Calculated properties

formula, space group, case, expt., method, calculated band gap [eV]
rhombohedral ordered Hf0.5Zr0.5Se2, "R-3m, #166", -, -, r²SCAN, 0.00
monoclinic BaSeS, "Cc, #9", -, -, HSE06@PBE, 1.88
wurtzite MgSe, P63mc, -, "MgSe (zinc blende, F-43m): band gap = 4.05 eV (300 K)", r²SCAN, 3.35
tetragonal tungstia, "P4/ncc, #130", "(100) slab, 5.2 Å film", bulk WO3 (P21/c): band gap = 2.7 eV (indirect), r2SCAN+rVV10, 3.16
monoclinic iron arsenide sulfide, "P2_1/c, #14", -, band gap = 0.78 eV, HSE, 1.41
monoclinic molybdenum sulfoselenide, "Pm, #6", -, "MoSeS (Janus 1H monolayer, P3m1): optical gap = 1.75 eV (monolayer, 77 K, photoluminescence)", HSE06@PBE, 1.16
tetragonal ordered PbS0.5Se0.5, "P4/nmm, #129", -, "PbS0.5Se0.5 (alloy, Fm-3m): band gap = 0.33 eV (300 K)", HSE, 0.69
monoclinic diarsenic triselenide, "C2/m, #12", "isolated sheet, 1 layer", "bulk As2Se3 (phase not stated): optical gap = 1.78 eV (single crystal, 298 K, photon energy where absorption coefficient is 100 cm-1)", PBE+D3(BJ), 0.76
orthorhombic ordered Sn0.5Ge0.5F2, "C222_1, #20", -, -, HSE, 4.68
orthorhombic MoSeTe, "Pmma, #51", -, -, GLLB-SC, 1.00
tetragonal hafnium(IV) oxide, -, "(100) slab, 9.0 Å film", bulk HfO2 (phase not stated): band gap = 5.8 eV, HSE06@PBE, 4.76
monoclinic SnGeBi2Sb2Te8, "P2, #3", -, -, B3LYP, 0.86
trigonal CdHgZnS3 (cadmium mercury zinc sulfide), "P3m1, #156", -, -, GGA-PBE, 0.55
beta-Si3N4, P63/m, "(0001) surface, 7.2 Å film", bulk Si3N4 (amorphous): band gap = 5.0 eV (stoichiometric), HSE06@PBE, 3.30
tetragonal cobalt distannide, "I4/mcm, #140", "(101) slab, 6.1 Å film", -, DFT-LDA, 0.00
rhombohedral ScInAlGaO6, "R3, #146", -, -, GW (G0W0@PBE), 4.74
cubic Zr4CuAuSe8 (zirconium copper gold selenide), "F-43m, #216", -, -, GGA-PBE, 0.00
monoclinic gallium sesquioxide, -, "(100) slab, 11.9 Å film", "bulk Ga2O3 (β, C2/m): optical gap = 4.7 eV (single crystal, (100) face, UV transmission)", HSE06@PBE, 3.95
Pt3SeS5, -, isolated sheet, -, r²SCAN, 1.95
TiSi3C4, P3m1, -, -, HSE, 1.69
tetragonal In2AlAs3 (indium aluminum arsenide), "I-4m2, #119", "(100) slab, 4.2 Å film", -, HSE06@PBE, 2.15
rhombohedral VCrCl6 (vanadium chromium chloride), "R3, #146", "isolated sheet, 1 layer", -, rev-vdW-DF2, 0.00
zinc-blende cadmium(II) telluride, "F-43m, #216", "(110) slab, 4.7 Å film", "bulk CdTe (sphalerite, F-43m): band gap = 1.5 eV (at Γ)", HSE06@PBE, 2.61
orthorhombic ordered Ge0.75Si0.25, "Imm2, #44", "(010) slab, 19.6 Å film, hydrogen-capped", -, HSE06@PBE, 0.88